DFT results

Experiment gives InSe (layered, R3m) an electron affinity of 4.45 eV (few layers). Within DFT-HSE06, a two-dimensional (2D) nanosheet of monoclinic indium monoselenide (space group C2/m) (2L) is found to have an electron affinity of 3.68 eV.